Simulation summary

Q: What does PBEsol give for HfNb2N in P4/nmm?
A: The electronic density of states near the Fermi level (within about 0.2 eV) is 0.790 states/eV per atom, the Voigt–Reuss–Hill shear modulus is 64.81 GPa, the aggregate Young's modulus Y (VRH) is 176.3 GPa, the second-order elastic constant C<sub>11</sub> is 290.0 GPa, the second-order elastic constant C<sub>12</sub> is 166.6 GPa and the second-order elastic constant C<sub>13</sub> is 163.3 GPa.

Q: What does PBEsol give for AlGe2Sb in I-42d (+0.8% biaxial strain in the (001) plane) (remark: doubtful: the gap is so narrow that the bands may be crossed or inverted)?
A: The calculated E<sub>gap</sub> is 0.1 eV.

Task: estimate the r2SCAN result for cubic Co<sub>3</sub>NiFe<sub>4</sub> in Im-3m, no. 229.
Answer: wavenumber of the lowest-lying optical phonon at the Brillouin zone centre (negative if imaginary) 124.8 cm⁻¹

Q: What does HSEsol give for rhombohedral NiSnF<sub>6</sub> in R-3, no. 148?
A: The largest local magnetic moment (spin contribution) is 1.803 μ_B.

Q: What does PBEsol give for tetragonal Cu<sub>3</sub>Al in P4/mmm, no. 123?
A: The cell volume per atom is 12 Å3/atom.

Q: What does WC give for hexagonal Ca<sub>3</sub>Mg<sub>3</sub>Zn<sub>2</sub> in P-62m, no. 189?
A: The electronic density of states near the Fermi level (within about 0.2 eV) is 0.721 states/eV per atom.

Q: What does GFN1-xTB (tight binding) give for Ga4AlPAs4 in R3m?
A: The bulk modulus is 59 GPa.

Task: estimate the LDA result for MgO (+2% uniaxial strain along [001], other dimensions held).
Answer: total energy per atom referenced to zero strain 3.363 meV/atom and longitudinal stress in uniaxial tension (+) or compression (−) 5.753 GPa

Q: What does r2SCAN give for rhombohedral LaScS<sub>2</sub> in R3m, no. 160?
A: The formation energy is -2.2 eV/atom.

Task: estimate the RPA@PBEsol result for tetragonal Mn<sub>4</sub>Al<sub>3</sub>In in I4/mmm, no. 139 (remark: doubtful: it includes the strain energy of another functional's geometry).
Answer: formation energy -0.1 eV/atom

Q: What does PET-MAD-S 1.6 (machine-learned potential) give for trigonal Na<sub>2</sub>BaS<sub>2</sub> in P-3m1, no. 164?
A: The formation energy is -1.8 eV/atom.

Task: estimate the r2SCAN result for GaN (+1.2% uniaxial strain along [1-100]).
Answer: avg. transverse strain ε<sub>T</sub> -0.291 %

Task: estimate the r2SCAN result for BaSr3O4 in P63/mmc (remark: doubtful: two programs disagree under PBEsol).
Answer: enthalpy of mixing ΔH<sub>mix</sub> from the P63/mmc end members BaO and SrO 33.83 meV/atom

Task: estimate the PBEsol result for tetragonal Na<sub>2</sub>TlPS<sub>4</sub> in I-42m, no. 121.
Answer: wavenumber of the lowest-lying optical phonon at the Brillouin zone centre (negative if imaginary) 36.22 cm⁻¹, average electronic part of the relative permittivity 5.153, directionally averaged long-wavelength refractive index 2.270 and signed birefringence (n<sub>ε</sub> − n<sub>ω</sub>) 0.165

Q: What does PBEsol give for rhombohedral Sc<sub>2</sub>In<sub>2</sub>AlN<sub>5</sub> in R-3m, no. 166?
A: The harmonic average of the effective mass of holes over crystal directions is 0.638 mₑ, the Voigt–Reuss–Hill shear modulus is 119.1 GPa, the aggregate Young's modulus Y (VRH) is 299.5 GPa, the second-order elastic constant C<sub>11</sub> is 387.8 GPa and the second-order elastic constant C<sub>12</sub> is 132.1 GPa.

Task: estimate the rMS-RPBEl result for hexagonal VTe<sub>2</sub> in P6<sub>3</sub>mc, no. 186.
Answer: magnetization M 0.4 Bohr magnetons per atom

Task: estimate the r2SCAN result for rhombohedral Li<sub>3</sub>BaSr<sub>2</sub>P<sub>3</sub> in R32, no. 155 (remark: doubtful).
Answer: effective mass of electrons 0.22 mₑ

Q: What does r2SCAN+SOC give for NaCaMgInBr6 in R3?
A: The cell volume per atom is 31 Å3/atom.

Task: estimate the GW (G0W0 from r2SCAN) result for tetragonal BaSiN<sub>2</sub> in I-42d, no. 122 (+0.8% biaxial strain in the (110) plane).
Answer: calculated E<sub>gap</sub> 3.2 eV
Experimentally, unstrained BaSiN2 (Cmce) has an optical gap of 4.1 eV (roughly, at an unstated temperature).

Q: What does WC give for cubic Au<sub>3</sub>Ge in Pm-3m, no. 221 (remark: doubtful)?
A: The average Fermi velocity is 9.185 10⁵ m/s.

Task: estimate the r2SCAN result for Ti4AlGe in I422.
Answer: cell volume per atom 17 Å3/atom

Q: What does r2SCAN give for Ga2Al2N3Sb in Cmm2?
A: The formation energy is -0.3 eV/atom.

Q: What does r2SCAN+D3(BJ) give for ScInS3 in P21/m?
A: The wavenumber of the lowest-lying optical phonon at the Brillouin zone centre (negative if imaginary) is 27.90 cm⁻¹.

Q: What does rVV10 give for trigonal Ge<sub>2</sub>SSe<sub>2</sub>Te in P3m1, no. 156 (remark: without LO-TO splitting)?
A: The highest phonon wavenumber at q = 0 (without LO–TO splitting) is 315 cm⁻¹.